[PBEsol] tetragonal perovskite BaTiO3, +0.5% [001] uniaxial strain (remark: without LO-TO splitting): highest optical phonon frequency at Γ = 529 cm⁻¹; vs experiment: unstrained BaTiO3 (P4mm): highest zone-centre phonon 519 cm⁻¹ (polycrystal, Raman)
[PBEsol] MgTaNbO6 [P42nm], +0.75% equibiaxial strain in (001) (remark: without LO-TO splitting): highest optical phonon frequency at Γ = 855 cm⁻¹
[PBEsol] In3GaP4 [Amm2], +3.38% shear strain between [100] and [010] (remark: without LO-TO splitting): highest optical phonon frequency at Γ = 339 cm⁻¹
[r2SCAN+SOC] Ga4P2AsSb [R3m] (remark: without LO-TO splitting): highest optical phonon frequency at Γ = 366 cm⁻¹
[LDA] TlTcO4 [I41/a] (remark: without LO-TO splitting): highest optical phonon frequency at Γ = 912 cm⁻¹
[rev-vdW-DF2] BPS4 [I222], +3.6% biaxial strain in the (001) plane (remark: without LO-TO splitting): highest optical phonon frequency at Γ = 683 cm⁻¹
[PBEsol] NbO2 [Fm-3m], at 6 GPa (remark: without LO-TO splitting): highest optical phonon frequency at Γ = 540 cm⁻¹
[PET-MAD-S 1.6 (machine-learned potential)] ordered AlAs0.5Sb0.5 [P-4m2], fixed Al2PSb cell (remark: without LO-TO splitting): highest optical phonon frequency at Γ = 377 cm⁻¹
[EAM (force field)] WCoCu [P3112] (remark: without LO-TO splitting): highest optical phonon frequency at Γ = 273 cm⁻¹
[PBE] MgCu2-type BaPd2 (remark: without LO-TO splitting): highest optical phonon frequency at Γ = 166 cm⁻¹
[SevenNet-0+D3(BJ) (machine-learned potential)] Al3As2Sb [P3m1], +0.5% equibiaxial strain in (0001) (remark: without LO-TO splitting): highest optical phonon frequency at Γ = 340 cm⁻¹
[PBEsol] GaAlNAs [P3m1], on the lattice of GaAlNP (remark: doubtful: differences from other cells or methods may come from unequal k-meshes, smearings or other settings; without LO-TO splitting): highest optical phonon frequency at Γ = 572 cm⁻¹